Computed values

crystal; space group; system; theory; remark; result; expt.
hexagonal Na6SbBi; P-6m2; (11-20) surface plane, 10.7 Å slab; hybrid DFT (HSE06); -; ionization potential 3.7 eV; -
trigonal InAl2As3; P3m1; -; HSE06@PBE; -; calculated direct gap Eg,dir 1.343 eV; -
orthorhombic AuCuSn2; Imm2; (0 1 0) surface plane, 15.7 Å slab; DFT-PBEsol; -; "mean nearest-neighbour distance 2.631 Å; film thickness (nucleus to nucleus) 15.46 Å; shortest interatomic contact 2.458 Å"; -
covellite CuS; -; -; DFT (r2SCAN); -; mean density of states in a window of roughly ±0.4 eV centred on EF 0.320 states/eV per atom; -
trigonal ZrPtSe4; P-3m1; -; GFN1-xTB (tight binding); doubtful: it relaxed to a cell whose proportions differ from the given one's by over 8%; mean density of states in a window of roughly ±0.4 eV centred on EF 0.535 states/eV per atom; -
Bi4SeTe5; Pm; sheet, 1 layer; PBE+D3(BJ); -; calculated direct gap Eg,dir 1.274 eV; -
ZrO2; P42/nmc; (100) surface, 7.2 Å film; DFT-PBEsol; -; surface energy σ 1.1 J/m²; ZrO2 (tetragonal, P42/nmc): mean surface energy 0.9 J/m² (powder, nanostructure, surface enthalpy, nanocrystalline, area from XRD crystallite size, oxide melt solution calorimetry)
monoclinic InGa2Se2S; Cm; atomically thin sheet, number of layers: 2; r²SCAN+rVV10; doubtful; ionization potential 5.9 eV; -
cubic Al3Ni; Pm-3m; (1 1 1) surface plane, 13.3 Å slab; DFT-PBE; -; "mean nearest-neighbour distance 2.608 Å; film thickness (nucleus to nucleus) 11.15 Å; shortest interatomic contact 2.525 Å"; -
Sc2InAl3N6; P31m; (10-10) surface, 14.8 Å film; PET-OMat-S+D3(BJ) (machine-learned potential); -; surface energy σ 1.7 J/m²; -
pyrite-type GeO2; -; -; DFT (r2SCAN); -; calculated direct gap Eg,dir 1.298 eV; GeO2 (rutile, P42/mnm): band gap 4.6 eV (single crystal, spectroscopic ellipsometry)
hexagonal MgScPtSi; P63mc; (10-10) surface plane, 7.5 Å slab; MACE-MPA-0 (machine-learned potential); -; surface energy σ 1.4 J/m²; -
Ge2Si5C; Pmm2; neutral C vacancy, 32-atom cell, from the pure elements; MACE-MPA-0 (machine-learned potential); -; energy of formation 0.4 eV; -
Al3PAs2; I-4m2; (100) surface, 9.9 Å film; DFT-PBEsol; -; "mean nearest-neighbour distance 2.399 Å; film thickness (nucleus to nucleus) 8.465 Å; shortest interatomic contact 2.339 Å"; -
wurtzite ZnO; P63mc; -; HSEsol; -; calculated band gap 2.4 eV; band gap 3.37 eV (wurtzite, bulk)
Ruddlesden-Popper Sr2TiO4; I4/mmm; (0 0 1) surface plane, 18.8 Å slab; DFT-PBEsol; -; EA 2.1 eV; -
rhombohedral Pb5S4Se; R-3m; (11-20) surface plane, 8.6 Å slab; BLYP; -; ionization potential 4.5 eV; -
MnP; -; (100)-cut slab, ~10 Å thick, outermost P replaced by As; DFT (r2SCAN); -; "mean density of states in a window of roughly ±0.2 eV centred on EF 0.408 states/eV per atom; spin polarization P close to the Fermi level -37.17 %; largest atomic spin magnetic moment 2.857 Bohr magnetons"; -
hexagonal WSeS; P-6m2; neutral Se antisite on the W site (next to 6 Se), 24-atom supercell; PBE+D3(BJ); -; "avg. 1NN radial relaxation around the defect (+ outward, − inward) 0.130 Å; largest displacement of a host atom 0.203 Å"; -
stishovite (SiO2); P42/mnm; neutral Si vacancy defect, 24-atom supercell; DFT (r2SCAN); doubtful: the moment doesn't fit the electron count, so bands are partly filled on this k-mesh; "calculated widest band gap in the vicinity of the Fermi level 6.143 eV; calculated gap between the highest occupied and lowest unoccupied levels 0.000 eV"; undoped SiO2 (P42/mnm): optical gap 8.75 eV (single crystal, 290 K, optical absorption threshold)
ZnAl3C3; R3m; neutral C vacancy (next to 3 Al and 3 Zn), 28-atom cell; DFT (r2SCAN); -; mean density of states in a window of roughly ±0.4 eV centred on EF 0.214 states/eV per atom; -
trigonal InGa3N4; P3m1; neutral N vacancy defect (site 3 of 4), 32-atom supercell; DFT-PBEsol; -; "avg. 1NN radial relaxation around the defect (+ outward, − inward) -0.054 Å; largest displacement of a host atom 0.273 Å"; -
hexagonal TaSiC2; P63mc; (10-10) surface plane, 11.1 Å slab; PET-OMat-S (machine-learned potential); -; surface energy σ 1.4 J/m²; -
monoclinic PdAu2AgCu2Sn2; Pm; -; WC; -; atomic volume 17 A^3/atom; -